Computed values

AM05 predicts that orthorhombic nickel monogermanide (biaxially strained by -0.8% in the (010) plane) has a mean atomic volume of 13.0 Å³/atom. As measured, unstrained NiGe (Pnma) has a volume of 13.40 Å³/atom (diffraction).